DFT results

GeO (Pbcm); rev-vdW-DF2; average volume per atom 15.2 A^3/atom
Ga-I, +3.6% biaxial strain in the (100) plane, other dimensions held; SevenNet-l3i5 (machine-learned potential); strain energy 15.06 meV per atom; mean in-plane stress (negative in compression) 2.985 GPa
W2GeSiO8 (Pmmm); PBE; crystallographic density Dx 7.941 g/cm3; average nearest-neighbor distance 1.895 angstrom; a-axis length 2.780 angstrom; lattice parameter b 6.649 angstrom; c 6.747 angstrom; ⟨d⟩ from the W site to its 6 NNs 2.017 angstrom
cubic SrTiO3 (Pm-3m), -4.5% biaxial strain in the (001) plane; rigid-ion Morse (force field); average volume per atom 11.6 A^3/atom; vs observed: unstrained SrTiO3 (Pm-3m): volume 11.91 Å³/atom (diffraction)
Pb5STe4 (I4/mmm), +1.5% biaxial strain in the (001) plane; GFN1-xTB (tight binding); strain energy 10.16 meV per atom; mean in-plane stress (negative in compression) 3.695 GPa
Mo2SeTe3 (P3m1), +1% biaxial strain in the (0001) plane, other dimensions held; rev-vdW-DF2; strain energy 2.368 meV per atom; mean in-plane stress (negative in compression) 1.589 GPa
Ag2CrSnO5 (P1); PBE+U; theoretical band gap on the k-point mesh, which may exceed the true gap (0 if below 0.1 eV) 0.33 eV
TiGeO4 (Cmmm); PBE; heat of formation -2.30 eV per atom
SnGe3O8 (Cmmm); PBE; hole effective mass (harmonic mean over directions) 1.420 m_0
Mg4Co7As6 (Im-3m); PBE; magnetization M 0.00 Bohr magnetons per atom
L12 Pt3Ga, +4.5% uniaxial strain along [001]; revTPSS (remark: doubtful); strain energy 20.43 meV per atom
BaNiF4 (Cmc2_1); PBE; magnetization M 0.33 Bohr magnetons per atom
CoAgAs4 (P2_1/c); SevenNet-l3i5 (machine-learned potential); heat of formation -0.08 eV per atom
Hg2ZnS2Se (P3m1), -2% uniaxial strain along [1-100]; PBE; a-axis length 4.099 angstrom; c 10.38 angstrom; crystallographic density Dx 6.604 g/cm3; average nearest-neighbor distance 2.503 angstrom; shortest S–X distance (X in the first shell) 2.448 angstrom; maximum distance from S to its first-shell neighbors 2.582 angstrom
CrNiSe2 (P-3m1), +0.8% uniaxial strain along [1-100]; PBEsol; magnetization M 0.57 Bohr magnetons per atom
LiAg3O2 (Ibam), +0.75% biaxial strain in the (001) plane; PET-OMAD-S (machine-learned potential); average volume per atom 13.8 A^3/atom; vs observed: unstrained LiAg3O2 (Ibam): volume 14.10 Å³/atom (diffraction)